| Compound | Symmetry | System | Functional | Atomic volume [Å3/atom] | experiment |
|---|---|---|---|---|---|
| Al2O3 | Pnnm | at 4 GPa | PBE | 12.4 | Al2O3 (R-3c) at ambient pressure: volume 8.50 Å³/atom (diffraction) |